Calculated properties

We ran r²SCAN on Bi2Ba2O2S3 in C2/m, no. 12 (-1.5% biaxial strain in the (100) plane) (remark: without LO-TO splitting) and found that its highest phonon wavenumber at q = 0 (without LO–TO splitting) is 572 1/cm.
Experiment gives CuSrO2 (Cmcm) a highest zone-centre phonon of 580 cm⁻¹ (single crystal, polarized far-infrared reflectivity fit). When CuSrO2 in Cmcm, no. 63 is calculated with HSE06 (remark: without LO-TO splitting), the highest phonon wavenumber at q = 0 (without LO–TO splitting) is 585 1/cm.
We ran r²SCAN on Ga2InZr6N3 in C2/m, no. 12 (on the lattice of Zr6AlGa2N3) (remark: without LO-TO splitting) and found that its highest phonon wavenumber at q = 0 (without LO–TO splitting) is 530 1/cm.
When ordered AlAs0.4P0.6 in R3m, no. 160 (+0.75% biaxial strain in the (0001) plane) is calculated with PBEsol (remark: without LO-TO splitting), the highest phonon wavenumber at q = 0 (without LO–TO splitting) is 449 1/cm.
When Y2TeH4 in R-3m, no. 166 is calculated with MACE-MPA-0 (machine-learned potential) (remark: without LO-TO splitting), the highest phonon wavenumber at q = 0 (without LO–TO splitting) is 1085 1/cm.
When Cd6STe5 in C222 is calculated with r²SCAN (remark: without LO-TO splitting), the highest phonon wavenumber at q = 0 (without LO–TO splitting) is 245 1/cm.
We ran PBEsol on B5N2P2As in I-4m2, no. 119 (-1% uniaxial strain along [001]) (remark: without LO-TO splitting) and found that its highest phonon wavenumber at q = 0 (without LO–TO splitting) is 921 1/cm.
As measured, unstrained Hf0.5Zr0.5SiO4 (alloy, I41/amd) has a highest zone-centre phonon of 1014 cm⁻¹ (Raman spectroscopy). When ordered Hf0.5Zr0.5SiO4 in I-4, no. 82 (-2.4% biaxial strain in the (001) plane) is calculated with PBEsol (remark: without LO-TO splitting), the highest phonon wavenumber at q = 0 (without LO–TO splitting) is 919 1/cm.
When SnGe2O6 in Ima2 is calculated with MACE-MPA-0 (machine-learned potential) (remark: without LO-TO splitting), the highest phonon wavenumber at q = 0 (without LO–TO splitting) is 841 1/cm.
When PbGe4C in I-4m2, no. 119 (at 3 GPa) is calculated with HISS (remark: without LO-TO splitting), the highest phonon wavenumber at q = 0 (without LO–TO splitting) is 548 1/cm.
Measurements on unstrained TiPbO3 (tetragonal perovskite, P4mm) find a highest zone-centre phonon of 626.8 cm⁻¹ (ceramic, 300 K, unpolarised Raman). We ran PBEsol on tetragonal TiPbO3 (-1% biaxial strain in the (110) plane) (remark: without LO-TO splitting) and found that its highest phonon wavenumber at q = 0 (without LO–TO splitting) is 664 1/cm.
When TaNb3C4 in Pm-3m is calculated with r²SCAN (remark: without LO-TO splitting), the highest phonon wavenumber at q = 0 (without LO–TO splitting) is 588 1/cm.
When Cd3BeTe3S in Cm, no. 8 is calculated with PET-OMat-S (machine-learned potential) (remark: without LO-TO splitting), the highest phonon wavenumber at q = 0 (without LO–TO splitting) is 493 1/cm.
When Co2NbZr2 in Immm, no. 71 is calculated with PET-OMat-S (machine-learned potential) (remark: without LO-TO splitting), the highest phonon wavenumber at q = 0 (without LO–TO splitting) is 236 1/cm.
When SnNbHf2 in P4/mmm, no. 123 is calculated with HSE06 (remark: without LO-TO splitting), the highest phonon wavenumber at q = 0 (without LO–TO splitting) is 194 1/cm.
When pyrite-type ZnO2 is calculated with PBEsol (remark: without LO-TO splitting), the highest phonon wavenumber at q = 0 (without LO–TO splitting) is 869 1/cm.
In experiments on unstrained As2Te3 (alpha, monoclinic, C2/m), the highest zone-centre phonon is 200 cm⁻¹ (powder, 300 K, Raman spectroscopy). When alpha-As2Te3 in C2/m (-2% biaxial strain in the (001) plane) is calculated with rVV10 (remark: without LO-TO splitting), the highest phonon wavenumber at q = 0 (without LO–TO splitting) is 183 1/cm.
Experimentally, unstrained Si (diamond, Fd-3m) has a highest zone-centre phonon of 519 cm⁻¹ (Raman spectroscopy). When open-framework Si (Si24) (+1% biaxial strain in the (010) plane) is calculated with r²SCAN (remark: without LO-TO splitting), the highest phonon wavenumber at q = 0 (without LO–TO splitting) is 526 1/cm.
We ran AM05 on MgRh2CuB in P4/mmm (remark: without LO-TO splitting) and found that its highest phonon wavenumber at q = 0 (without LO–TO splitting) is 675 1/cm.
In experiments on SnLa2MgO6 (P21/c), the highest zone-centre phonon is 668.6 cm⁻¹ (powder, Raman). When SnLa2MgO6 in R-3, no. 148 is calculated with optPBE-vdW (remark: without LO-TO splitting), the highest phonon wavenumber at q = 0 (without LO–TO splitting) is 642 1/cm.
When InKS in P2_1/m, no. 11 (+3% biaxial strain in the (001) plane) is calculated with r²SCAN (remark: without LO-TO splitting), the highest phonon wavenumber at q = 0 (without LO–TO splitting) is 221 1/cm.
We ran SevenNet-0 (machine-learned potential) on TiBi2ZnO6 in R3, no. 146 (remark: without LO-TO splitting) and found that its highest phonon wavenumber at q = 0 (without LO–TO splitting) is 650 1/cm.
When stannite-type SnCdCu2Se4 is calculated with CHGNet 0.3.0 (machine-learned potential) (remark: without LO-TO splitting), the highest phonon wavenumber at q = 0 (without LO–TO splitting) is 152 1/cm.
When AgTlGeCl6 in P312 is calculated with HSE06 (remark: without LO-TO splitting), the highest phonon wavenumber at q = 0 (without LO–TO splitting) is 307 1/cm.
We ran r²SCAN+rVV10 on CdSnSe2 in P6_3mc, no. 186 (on the lattice of SnZnSe2) (remark: without LO-TO splitting) and found that its highest phonon wavenumber at q = 0 (without LO–TO splitting) is 227 1/cm.
We ran PBEsol on IrNaTe2 in P6_3/mmc, no. 194 (remark: without LO-TO splitting) and found that its highest phonon wavenumber at q = 0 (without LO–TO splitting) is 186 1/cm.
When AuAgS2 in C2/m, no. 12 (-1% uniaxial strain along [100]) is calculated with rVV10 (remark: without LO-TO splitting), the highest phonon wavenumber at q = 0 (without LO–TO splitting) is 301 1/cm.
We ran HSEsol on hexagonal CoMnGe (+2.4% biaxial strain in the (10-10) plane) (remark: without LO-TO splitting) and found that its highest phonon wavenumber at q = 0 (without LO–TO splitting) is 273 1/cm.
We ran PBEsol on VCu3O3Te in R3m, no. 160 (remark: without LO-TO splitting) and found that its highest phonon wavenumber at q = 0 (without LO–TO splitting) is 718 1/cm.
When SnZnCo2 in Fm-3m, no. 225 (+0.8% biaxial strain in the (110) plane) is calculated with PBEsol (remark: without LO-TO splitting), the highest phonon wavenumber at q = 0 (without LO–TO splitting) is 234 1/cm.
In the lab, InAgTe2 (I-42d) at ambient pressure shows a highest zone-centre phonon of 168 cm⁻¹ (far-infrared reflectivity). We ran PBEsol on InAgTe2 in I-42d, no. 122 (at 2 GPa) (remark: without LO-TO splitting) and found that its highest phonon wavenumber at q = 0 (without LO–TO splitting) is 177 1/cm.
When Mg5S3SeTe in Imm2 (+4.5% shear strain between [100] and [010]) is calculated with PBEsol (remark: without LO-TO splitting), the highest phonon wavenumber at q = 0 (without LO–TO splitting) is 371 1/cm.